Simulation summary

In the lab, unstrained CdO (Fm-3m) shows a volume of 12.95 Å³/atom (diffraction). We ran PBEsol on rock-salt cadmium monoxide (uniaxial strain ε = +0.8% along [111]) and found that its cell volume per atom is 12.9 A^3/atom.